Computed values

Compound	Space group	Case	Theory	Remark	Result	measured
rhombohedral In4CuPt2	R-3m, No. 166	(10-11)-oriented surface, t_film = 11.0 Å	BEEF-vdW	-	D(E) averaged from about 0.2 eV below to about 0.2 eV above E_F 0.414 states/eV per atom	-
tetragonal Al4Nb2La	I4/mmm, No. 139	(100)-oriented surface, t_film = 3.5 Å	HSE	-	D(E) averaged from about 0.2 eV below to about 0.2 eV above E_F 0.938 states/eV per atom	-
InAl2GaAs2Sb2	Cm	-	r2SCANh	-	theoretical E_gap 1.2 eV	-
tetragonal AlZnPdRh	P4mm, No. 99	-	BEEF-vdW	-	D(E) averaged from about 0.2 eV below to about 0.2 eV above E_F 0.322 states/eV per atom; avg. Fermi velocity v_F 5.809 10⁵ m/s	-
BaMg2AgZn	I4mm	-	GGA-PBEsol	without LO-TO splitting	highest phonon wavenumber at q = 0 (without LO–TO splitting) 223 cm⁻¹	-
orthorhombic MnZrP	Pnma, No. 62	hafnium atom occupying a zirconium lattice site, x_Hf = 25%	optB86b-vdW	-	D(E) averaged from about 0.4 eV below to about 0.4 eV above E_F 0.559 states/eV per atom; spin polarization near E_F -22.08 %; total magnetic moment per cell 7.374 μ_B; largest atomic spin magnetic moment 1.886 μ_B	-
Heusler-type trimanganese silicide	-	beryllium atom occupying a manganese lattice site (next to 8 Mn), sublattice concentration 1/24	PBEsol+DMFT	-	maximum PM-phase persistent d-shell moment 2.246 μ_B; largest instantaneous d-shell moment m_inst 2.710 μ_B	-
cubic SnNiPdZr	F-43m, No. 216	neutral tin vacancy, pure-element reservoirs, 32-atom supercell	SevenNet-0 (machine-learned potential)	-	ΔE_f 1.3 eV	-
SrCa2Ga	P4/mmm	-	HSE	-	theoretical E_gap 0.0 eV	-
monoclinic Ca2GeS4	P21, No. 4	nitrogen atom occupying a sulfur lattice site (site 3 of 4), sublattice concentration 1/16	rev-vdW-DF2	doubtful	theoretical widest band gap in the vicinity of the Fermi level 1.439 eV	-
tetragonal PtTe	P42/mmc, No. 131	(101)-oriented surface, t_film = 13.6 Å	PET-OMAD-S (machine-learned potential)	-	surface energy γ 0.6 J/m²	-
monoclinic AlGa3P2As2	Pm, No. 6	-	mTASK	-	theoretical widest band gap in the vicinity of the Fermi level 2.282 eV; theoretical energy gap between occupied and unoccupied states 2.282 eV	-
Li3AcAs2	C2/m	-	HSE	-	ρ 5.412 g/cc; ⟨d_NN⟩ 2.752 Å; average bond length from As to its 4 closest atoms 2.646 Å	-
Ba3CaS4	Cmmm	-	HSE	-	ρ 3.956 g/cc; ⟨d_NN⟩ 3.068 Å; length of lattice vector a 8.837 Å; unit cell dimension b 12.48 Å; c lattice constant 4.416 Å; average bond length from Ba to its 6 closest atoms 3.159 Å	-
hexagonal yttrium indium oxide	P63cm, No. 185	tellurium atom occupying an indium lattice site, sublattice concentration 1/6	HSE	doubtful: a missing or small moment may come from starting with too little spin, or none	theoretical widest band gap in the vicinity of the Fermi level 1.420 eV; theoretical energy gap between occupied and unoccupied states 0.000 eV; total magnetic moment per cell 0.000 μ_B; largest atomic spin magnetic moment 0.000 μ_B	undoped YInO3 (P63cm): band gap = 3.8 eV (powder, diffuse reflectance edge)
CoFCl	P21/m	-	sX-LDA	-	largest atomic spin magnetic moment 2.828 μ_B	-